Simulation summary

When TiHfCN (alloy, Fm-3m) is measured, the Poisson's ratio is 0.21 (sound velocity). Calculations on TiHfCN (P4/mmm) with DFT-PBEsol yield an elastic constant C13 of 111.2 GPa, an elastic constant C33 of 650.4 GPa, an elastic constant C44 of 187.6 GPa, a Poisson's ratio (Hill average) of 0.199, a longitudinal speed of sound in a polycrystal of 7.481 km/s and a transverse speed of sound in a polycrystal of 4.584 km/s.
With HSE06@PBE, we obtain for a (112̄0)-oriented STe₂Zn₃ surface (P3m1) (8.3 Å slab) an ionization energy of 5.92 eV.